Computed values

CaCo₂P₂ in #139 was studied in DFT-PBEsol, where its DOS near EF (about ±0.2 eV) equals 0.569 states/eV per atom, its spin polarization near the Fermi level equals 29.13 % and its highest spin magnetic moment among all atomic sites equals 0.515 Bohr magnetons. In the lab, it shows an ordered moment of 0.35 μB (single crystal, for Co, 4.2 K, zero-field 59Co NMR). Within DFT-PBEsol, a (001) slab of AlPt₆Y₂ in #12 (6.0 Å thick film) is found to have a DOS near EF (about ±0.2 eV) of 0.595 states/eV per atom. Within HISS, a (110) slab of CoRh₂Ru in #123 (3.7 Å thick film) (remark: doubtful: the run may have ended in a false, metastable or unconverged electronic or spin state) is found to have a DOS near EF (about ±0.2 eV) of 0.289 states/eV per atom, a spin polarization near the Fermi level of -12.01 % and a highest spin magnetic moment among all atomic sites of 2.496 Bohr magnetons. A film, in (010) orientation, of GaIrLaY (ca. 10 Å thick, in the ordered crystal's own setting) was studied in DFT-HSE06, where its DOS near EF (about ±0.2 eV) equals 0.569 states/eV per atom. Within DFT-HSE06, a (010) slab of Hf₃N₆Sc₂Y in #12 (9.6 Å thick film) is found to have a DOS near EF (about ±0.2 eV) of 0.377 states/eV per atom. Within WC, a (101̄1) slab of GaIn₂Sr₄ in #166 (14.3 Å thick film) is found to have a DOS near EF (about ±0.2 eV) of 1.013 states/eV per atom. Within DFT-r2SCAN, a (001) slab of MnNb₂Ta₂ in #139 (8.1 Å thick film) is found to have a DOS near EF (about ±0.2 eV) of 1.282 states/eV per atom. Within DFT-r2SCAN, a (110) slab of Ta₅W in #123 (9.2 Å thick film) (remark: doubtful) is found to have a DOS near EF (about ±0.2 eV) of 0.917 states/eV per atom. A (010) slab of CoHf₂Sn in #11 (5.4 Å thick film) was studied in DFT-HSE06, where its DOS near EF (about ±0.2 eV) equals 0.435 states/eV per atom. Within r2SCAN+rVV10, a (110) slab of O₄WZr in #141 (3.5 Å thick film) is found to have a DOS near EF (about ±0.2 eV) of 0.630 states/eV per atom. Ir₄Mn in #87 was studied in DFT-PBEsol (remark: not the ground state), where its DOS near EF (about ±0.2 eV) equals 1.017 states/eV per atom, its spin polarization near the Fermi level equals 10.85 %, its VRH shear modulus G equals 208.8 GPa, its Hill-averaged Young's modulus equals 510.6 GPa, its C11 equals 553.6 GPa and its C12 equals 162.1 GPa. Within DFT-HSE06, the (010) surface of ZrTiN in C2/m (7.9 Å film) is found to have a DOS near EF (about ±0.2 eV) of 0.492 states/eV per atom. S₃Se₂TeZr₃ in #8 was studied in DFT (LDA), where its DOS near EF (about ±0.2 eV) equals 0.117 states/eV per atom. Within optB86b-vdW, the (100) surface of MgLaIrSi2 in I-4m2 (8.2 Å film) is found to have a DOS near EF (about ±0.2 eV) of 0.657 states/eV per atom. Within r2SCAN+D3(BJ), a two-dimensional crystal of HfNbS₆Sn in #149 (number of layers: 1) is found to have a DOS near EF (about ±0.2 eV) of 0.242 states/eV per atom. Within r2SCAN+rVV10+SOC, a (0001) slab of Bi₂NTi₆ in #164 (4.8 Å thick film) is found to have a DOS near EF (about ±0.2 eV) of 1.297 states/eV per atom.